With r²SCAN, we obtain for GaO (Imm2) a density of 4.65 g/cm³, an energy above competing phases of 37 meV/atom and a cohesive energy of 4.57 eV/atom.
Calculations on Ge2Te2Se (No. 36) with HSE06 yield a calculated band gap of 0.0 eV.
Calculations on the (110) surface of W (Im-3m) with r²SCAN yield an adsorption energy of H2O by r2SCAN of -0.66 eV, an adsorption energy of NH3 by r2SCAN of -1.07 eV and an adsorption energy of H2O less that of NH3 by r2SCAN of 0.401 eV.
Calculations on a (100) slab of GaSm3C (No. 221) with RPBE yield an adsorption energy of N by RPBE of -1.42 eV.
Calculations on Cu2K2GeSe4 (No. 72) with HSE06 yield a calculated least direct gap of 1.82 eV and a calculated band gap with spin-orbit coupling of 1.73 eV.
With r²SCAN, against HSE06's band edges, we obtain for a Be dopant on a B site in CuBC4N4 (No. 215) a defect's deepest level, from the nearer band edge of 1.51 eV, a defect's acceptor level, above the valence-band top of 1.51 eV, a defect's classical barrier to capture of 2.91 eV and a peak energy of the acceptor's emission of 2.69 eV.
Calculations on BaLi2S2 (No. 164) with an estimate of Ce³⁺'s light (PBEsol ΔSCF and a learned potential's force constants, scaled to measurement) yield an estimated energy of Ce³⁺'s 5d-4f emission of 2.68 eV.
Calculations on Mo3W2Nb4 (No. 164) with r²SCAN yield a shear modulus of 93 GPa and a Young's modulus of 246 GPa.
Calculations on W5N6 (P63/mcm) with r²SCAN yield a shear modulus of 242 GPa and a Young's modulus of 591 GPa.
Calculations on the (010) surface of InGa2As3 (Cc) with r²SCAN+rVV10 yield an ionization energy of 5.1 eV.
Calculations on a (100) slab of orthorhombic NiGdO3 (slab: large) with RPBE yield an adsorption energy of O by RPBE of 2.646 eV.
Calculations on Hg2GeTe4 (No. 82) with r²SCANh yield a calculated band gap of 0.9 eV. Experiment gives Hg2GeTe4 (I-4) a band gap of 0.4 eV (polycrystal, Goldsmid-Sharp estimate from the measured Seebeck maximum).
With r²SCAN, we obtain for As at infinite dilution in Zr5YN4 (No. 12) a heat of solution of As of -0.38 eV, a heat of solution of As at saturation of 3.01 eV and a change of volume by one atom of As of 15.7 Å³.
Calculations on Bi2In4O9 (Pbam) with r²SCAN yield a bulk modulus of 75 GPa.
With the study of a defect in HSE06 (with r²SCAN+rVV10's lattice and size correction), we obtain for the H interstitial in calcite-type MgCO3 a defect's donor level by HSE06, below the conduction-band bottom of 3.30 eV, a defect's acceptor level by HSE06, above the valence-band top of 3.96 eV, a defect's deepest level by HSE06, from the nearer band edge of 3.30 eV and a formation energy of interstitial H⁺ at the valence-band top, from H2 gas, by HSE06 of -1.44 eV.
Calculations on NbInSrBaO6 (No. 216) with r²SCAN yield a density of 6.27 g/cm³, an energy above competing phases of 23 meV/atom and a cohesive energy of 5.85 eV/atom.